compound  space group  case  functional  remark  result  experiment
Co3NiSi8  Cmmm  +2% biaxial strain in the (010) plane, other dimensions held  DFT (PBE)  doubtful  ΔE vs. the undeformed cell 11.36 meV/atom  -
Cd3MgO6Zn2  P31m  -1% uniaxial strain along [11-20]  DFT (r2SCAN)  -  lattice constant c 5.640 Å; mass per unit volume 5.858 g/cm^3; average distance from each atom to its closest neighbor 2.016 Å; min. O–1NN distance 1.938 Å; longest O–X distance (X = first-shell neighbor) 2.198 Å; mean strain normal to the load axis 0.358 %  -
HfZrW2Cr2  Imm2  +1.6% uniaxial strain along [010]  SevenNet-0 (machine-learned potential)  -  ΔE vs. the undeformed cell 2.117 meV/atom; uniaxial stress (tension positive) 2.512 GPa  -
Se2Sn3Te  P-3m1  -  DFT (PBEsol)  without LO-TO splitting  ω_max(Γ) 152 cm^-1  -
GeO4Ti  F-43m  -  DFT (r2SCAN)  -  calculated lowest direct bandgap 4.850 eV  -
InAlPAs  Pmn21  -  DFT (PBEsol)  -  a 4.063 Å; b lattice parameter 7.083 Å; lattice constant c 6.648 Å; mass per unit volume 4.300 g/cm^3; average distance from each atom to its closest neighbor 2.452 Å  -
BiPb  P4/mmm  -  PET-OMAD-S (machine-learned potential)  -  mean atomic volume 30.2 Å³ per atom  -
Hf3S4Se2  P-3m1  -  PBE+D3(BJ)  -  lowest optical-branch frequency at the BZ center (negative for an imaginary mode) 20.59 cm^-1  -
BiK2Pb3  R-3m  -  DFT (PBE)  doubtful  electronic density of states near the Fermi level (within about 0.2 eV) 0.477 states/eV per atom  -
mercury sulfide (HgS)  P3121  -  PET-OMAD-S (machine-learned potential)  -  mean atomic volume 20.4 Å³ per atom  volume 23.55 Å³/atom (diffraction)
Pd3Se5Te  P3m1  -  DFT (LDA)  -  electronic density of states near the Fermi level (within about 0.2 eV) 0.445 states/eV per atom  -
γ-silicon nitride  -  -  DFT (LDA)  -  calculated lowest direct bandgap 3.270 eV  band gap 5.05 eV (γ, spinel)
Ca2CdSb  Amm2  -  LAK  -  calculated E_gap 0.00 eV  -
RhIr3O8  P2/m  -  HSE03  -  calculated E_gap 0.00 eV  -
GaIn2Te6Y  P-6m2  -  MACE-MPA-0 (machine-learned potential)  -  mean atomic volume 35.7 Å³ per atom  -
As3In4P  Cmmm  -  DFT (LDA)  -  electronic density of states near the Fermi level (within about 0.2 eV) 0.583 states/eV per atom  -